{"compound": "InGaS3", "space_group": "R3c, rhombohedral", "system": "(11-20) surface plane, 12.7 Å film", "method": "r²SCAN+D3(BJ)", "remark": "doubtful: the cells may differ in a second way, such as a distortion that only some of them made, so their differences needn't come from the stated change", "valence band maximum below the vacuum level [eV]": 6.9}
{"compound": "Ba2Te3", "space_group": "I41md, tetragonal", "system": "(110) surface plane, 7.0 Å film", "method": "HSE06", "valence band maximum below the vacuum level [eV]": 4.6}
{"compound": "lithium antimonide (Li3Sb)", "space_group": "Fm-3m, cubic", "system": "(110) surface plane, 18.5 Å film", "method": "PBE", "valence band maximum below the vacuum level [eV]": 3.9, "measured": "Li3Sb (α, Na3As type, P63/mmc): ionisation energy 3.9 eV (photoemissive threshold)"}
{"compound": "In2Al2PAs3", "space_group": "Cm, monoclinic", "system": "(010) surface plane, 4.1 Å film", "method": "PBEsol+D3", "valence band maximum below the vacuum level [eV]": 5.4}
{"compound": "SnGeSSe", "space_group": "R3m, rhombohedral", "system": "(11-20) surface plane, 4.0 Å film", "method": "PBEsol", "valence band maximum below the vacuum level [eV]": 4.9}
{"compound": "tetragonal silver indium selenide", "system": "(110) surface plane, 4.3 Å film", "method": "rev-vdW-DF2", "valence band maximum below the vacuum level [eV]": 6.0}
{"compound": "Pb5Se2Te3", "space_group": "C2/m, monoclinic", "system": "(010) surface plane, 12.6 Å film", "method": "revPBE", "valence band maximum below the vacuum level [eV]": 4.3}
{"compound": "BeSiP2", "system": "(11-20) film, about 11 Å thick (on the ordered crystal's own axes)", "method": "optB88-vdW", "valence band maximum below the vacuum level [eV]": 5.5}
{"compound": "gallium arsenide (GaAs)", "system": "(110) film, about 10 Å thick, with Sb for the outermost As", "method": "PBE+D3", "valence band maximum below the vacuum level [eV]": 4.5}
{"compound": "molybdenum sulfide selenide (MoSeS)", "space_group": "C2/m, monoclinic", "system": "sheet, 2 layers", "method": "HSE06@PBE", "valence band maximum below the vacuum level [eV]": 5.4}
{"compound": "aluminum nitride (AlN)", "system": "(10-10) surface plane, 5.4 Å film", "method": "rVV10", "valence band maximum below the vacuum level [eV]": 5.8, "measured": "AlN (P63mc): ionisation energy 9.5 eV (air-exposed epitaxial film, unchanged after sputter and anneal, synchrotron ARUPS)"}
{"compound": "brizziite (sodium antimonate)", "system": "(10-11) surface plane, 4.5 Å film", "method": "PBE0@PBE", "valence band maximum below the vacuum level [eV]": 8.1}
{"compound": "rhombohedral tungsten disulfide", "system": "sheet, 1 layer", "method": "PBE+D3(BJ)", "valence band maximum below the vacuum level [eV]": 5.7, "measured": "WS2 (R3m): ionisation energy 5.74 eV (film, 1 layer)"}
{"compound": "indium nitride (InN)", "system": "(10-10) surface plane, 12.2 Å film", "method": "HSE06", "valence band maximum below the vacuum level [eV]": 5.6}
{"compound": "titanium orthosilicate (TiSiO4)", "space_group": "Cmmm, orthorhombic", "system": "(010) surface plane, 15.6 Å film", "method": "PBE", "valence band maximum below the vacuum level [eV]": 7.5}
{"compound": "WMoO6", "space_group": "Amm2", "system": "sheet, 1 layer", "method": "rev-vdW-DF2", "remark": "doubtful", "valence band maximum below the vacuum level [eV]": 8.2}
{"compound": "silica (SiO2)", "space_group": "I41/amd, tetragonal", "system": "(100) surface plane, 5.3 Å film", "method": "HSE06@PBE", "valence band maximum below the vacuum level [eV]": 8.2, "measured": "SiO2 (amorphous): ionisation energy 9.4 eV"}
{"compound": "tin dioxide (SnO2)", "space_group": "P3221, trigonal", "system": "(0001) surface plane, 10.4 Å film", "method": "r2SCAN", "valence band maximum below the vacuum level [eV]": 7.7, "measured": "SnO2 (rutile, P42/mnm): ionisation energy 8.5 eV"}
{"compound": "2H-tin disulfide", "system": "sheet, 2 layers", "method": "HSE06@PBE", "valence band maximum below the vacuum level [eV]": 7.3, "measured": "SnS2 (P-3m1): ionisation energy 6.44 eV (single crystal, 300 K, slight surface contamination, possible band bending, XPS)"}
{"compound": "InGa3As4", "space_group": "Cm", "system": "(010) surface, 8.3 Å film", "method": "PBE", "valence band maximum below the vacuum level [eV]": 5.1}
{"compound": "wurtzite cadmium telluride", "system": "(10-10) surface plane, 7.9 Å film", "method": "PBEsol", "valence band maximum below the vacuum level [eV]": 5.3, "measured": "CdTe (F-43m): ionisation energy 5.8 eV"}
{"compound": "cadmium chloride (CdCl2)", "system": "substitutional Sb on the Cd site (Sb_Cd) in a sheet, 14.3% Sb", "method": "PBEsol", "valence band maximum below the vacuum level [eV]": 4.4}
{"compound": "CdZnSeTe", "space_group": "R3m", "system": "(11-20) surface, 6.3 Å film", "method": "LDA", "valence band maximum below the vacuum level [eV]": 5.6}
{"compound": "HfSnO4", "space_group": "C2/m, monoclinic", "system": "(100) surface plane, 10.5 Å film", "method": "PBE", "valence band maximum below the vacuum level [eV]": 6.0}
{"compound": "rutile germanium dioxide", "space_group": "P42/mnm, tetragonal", "system": "(001) surface plane, 7.2 Å film", "method": "r2SCAN", "valence band maximum below the vacuum level [eV]": 7.4}
{"compound": "rubidium hexafluoroantimonate (RbSbF6)", "space_group": "R-3, rhombohedral", "system": "(11-20) surface plane, 15.5 Å film", "method": "r²SCAN+D3(BJ)-ATM", "valence band maximum below the vacuum level [eV]": 10.2}
{"compound": "karrooite (MgTi2O5)", "space_group": "Cmcm", "system": "(001) surface, 5.0 Å film", "method": "PBEsol", "valence band maximum below the vacuum level [eV]": 6.0}
{"compound": "PtPBr", "space_group": "P3m1", "system": "sheet, 1 layer", "method": "LDA", "remark": "doubtful", "valence band maximum below the vacuum level [eV]": 6.0}
{"compound": "SnGeSi", "space_group": "C2/m, monoclinic", "system": "(001) surface plane, 10.6 Å film, hydrogen-capped", "method": "PBEsol", "valence band maximum below the vacuum level [eV]": 4.7}
{"compound": "InGa2Al2As5", "space_group": "I-4m2, tetragonal", "system": "(100) surface plane, 6.1 Å film", "method": "revPBE+D3(BJ)", "valence band maximum below the vacuum level [eV]": 4.8}
{"compound": "Pb2STe", "space_group": "C2/m, monoclinic", "system": "(010) surface plane, 11.0 Å film", "method": "PBE", "valence band maximum below the vacuum level [eV]": 4.4}
{"compound": "rhombohedral aluminum carbide", "system": "(11-20) surface plane, 5.0 Å film", "method": "PBEsol", "valence band maximum below the vacuum level [eV]": 4.7}